Calculated properties

w-BN (space group P6_3mc) / PET-OMat-S+D3(BJ) (machine-learned potential) / arithmetic mean of the Voigt and Reuss shear moduli 387.4 GPa / Hill Young's modulus E_H 866.5 GPa / C11 942.7 GPa / C12 157.6 GPa / C13 32.04 GPa / C33 1075 GPa [expt.: BN (cubic, F-43m): shear modulus = 409 GPa (isotropic average); BN (hexagonal, P63/mmc): Young's modulus = 33.9 GPa (ceramic, 297 K, hot-pressed, 97% BN, perpendicular to molding pressure)]
tetragonal NaInO (space group P4/mmm), +2% biaxial strain in the (001) plane / rev-vdW-DF2 / electronic DOS in a window of about ±0.2 eV centered on the Fermi energy 0.227 states/eV per atom / Fermi velocity averaged over the Fermi surface 5.367 10⁵ m/s / E(ε) − E(0) 3.566 meV per atom / mean biaxial stress (tension positive) 1.596 GPa
PbSnI4 (space group R-3m) / LDA / lowest optical-branch frequency at the BZ center (negative for an imaginary mode) 20.02 1/cm
hexagonal MoZrN2 (space group P-6m2), +1% biaxial strain in the (10-10) plane / PBEsol (remark: doubtful) / Fermi velocity averaged over the Fermi surface 2.525 10⁵ m/s
2H-SnS2 (space group P-3m1), -3% uniaxial strain along [11-20] / GW (G0W0@PBE) / calculated E_g^dir 2.566 eV [expt.: unstrained SnS2 (P-3m1): smallest direct gap = 2.88 eV (optical measurement)]
Co2PBr (space group P-6m2), -1% biaxial strain in the (0001) plane / PBE (remark: without LO-TO splitting) / highest Γ-point phonon frequency 412 1/cm
NaLiNb2O6 (space group R3), at 8 GPa / PBEsol (remark: doubtful) / d_max from Li to its first coordination shell 2.185 angstrom
CoCu (space group R-3m), -0.75% uniaxial strain along [11-20] / MS2 / electronic DOS in a window of about ±0.2 eV centered on the Fermi energy 0.462 states/eV per atom / Fermi velocity averaged over the Fermi surface 5.780 10⁵ m/s / spin polarization ratio near the Fermi energy -32.77 % / highest spin moment of any atom 1.811 μ_B
orthorhombic SnCa2O4 (space group Pbam), +3.6% shear strain between [100] and [010] / HSE06@PBE / calculated VBM–CBM gap 4.5 eV [expt.: unstrained SnCa2O4 (Pbam): band gap = 5.05 eV]
rutile-type NiF2, -1.6% biaxial strain in the (001) plane / r2SCAN / out-of-plane strain ε_⊥ for the (001) orientation 1.414 %
Al3B5N8 (space group P3m1), at 2 GPa / PBE+D3(BJ) / mean atomic volume 9 Å³ per atom
trigonal AgNiCo2 (space group P3m1), +1% uniaxial strain along [0001] / EAM (force field) / E(ε) − E(0) 0.734 meV per atom / uniaxial stress (+ tensile, − compressive) 1.831 GPa
orthorhombic HfF2I2 (space group Cmmm), at 1 GPa / LDA / calculated VBM–CBM gap 1.1 eV
CrRe2MoO12 (space group P4mm) / SevenNet-0 (machine-learned potential) / mean atomic volume 14 Å³ per atom
monoclinic Ta2O5 (space group Cm), +3% shear strain between [010] and [001] / r2SCAN / average distance from each atom to its closest neighbor 1.936 angstrom / shortest Ta–X distance (X in the first shell) 1.861 angstrom / d_max from Ta to its first coordination shell 2.378 angstrom
benitoite (TiBaSi3O9) / MACE-MPA-0 (machine-learned potential) / mean atomic volume 14 Å³ per atom [expt.: volume = 13.31 Å³/atom (diffraction)]
4H-Au (space group P63/mmc) / EAM (force field) (remark: without LO-TO splitting) / highest Γ-point phonon frequency 119 1/cm
tetragonal HfVCrN3 (space group I4mm) / MACE-MPA-0 (machine-learned potential) (remark: without LO-TO splitting) / highest Γ-point phonon frequency 530 1/cm
monoclinic HgZnCd4Te6 (space group Pm), +0.75% uniaxial strain along [010] / r2SCAN+D3(BJ) / m_e* 0.07 m0
L10 AgAu (space group P4/mmm) / LDA (VWN) / electronic DOS in a window of about ±0.2 eV centered on the Fermi energy 0.247 states/eV per atom / Fermi velocity averaged over the Fermi surface 11.41 10⁵ m/s
tetragonal HfBaS3 (space group I4/mcm) / PBEsol (remark: without LO-TO splitting) / highest Γ-point phonon frequency 441 1/cm
SnCdO2 (space group P21/m), on the lattice of SnZnO2 / r2SCAN+D3(BJ) (remark: doubtful) / directionally averaged hole effective mass (harmonic mean) 1.048 m0
tetragonal CuCo3 (space group I4/mmm), +1.6% biaxial strain in the (110) plane, other dimensions held / MEAM (force field) / E(ε) − E(0) 7.324 meV per atom / mean biaxial stress (tension positive) 6.104 GPa
NaCl-type SnP, +4.5% uniaxial strain along [001] / SCAN / lowest optical-branch frequency at the BZ center (negative for an imaginary mode) -139.4 1/cm